Simulation summary

| Formula | Space group | Functional | Cell volume per atom [Å^3/atom] | measured |
|---|---|---|---|---|
| Al2ZnCa | Cmcm, no. 63 | DFT-r2SCAN | 19.7 | - |
| Te2O3F2 | P-1 | r2SCAN+rVV10 | 14.2 | - |
| Mo3NbSr2P4 | P4_2/mcm, no. 132 | DFT-PBE | 20.1 | - |
| copper(I) tetraiodomercurate(II) | P-42m, no. 111 | HSE06+D3 | 31.4 | volume = 32.40 Å³/atom (diffraction) |
| Pd2Tm5Sb | I4/mcm, no. 140 | DFT-r2SCAN | 24.2 | - |
| Cd2Cs2O3 | C2/m, no. 12 | r2SCAN+rVV10 | 20.9 | - |
| ordered Cs0.75K0.25F | Pm-3m, no. 221 | DFT-r2SCAN | 25.6 | - |
| fcc palladium hydride | - | DFT-r2SCAN | 8.6 | volume = 8.12 Å³/atom (diffraction) |
| Hg3Ag4Y6O14 | P6_3/m, no. 176 | DFT-r2SCAN | 17.4 | - |
| Zr2Ga3Sb | Pmma | DFT-r2SCAN | 19.9 | - |
| Ca2H2Te | P-3m1, no. 164 | DFT-r2SCAN | 21.3 | - |
| InPdLa | P-62m, no. 189 | DFT-r2SCAN | 24.2 | - |
| YCBr | C2/m, no. 12 | optB86b-vdW | 21.4 | - |
| LaPbTlF6 | P-6, no. 174 | DFT-r2SCAN | 16.3 | - |
| Pt2Pd2W | R-3m, no. 166 | DFT-r2SCAN | 15.3 | - |
| CuPd2Hf | P4/mmm, no. 123 | DFT-r2SCAN | 15.4 | - |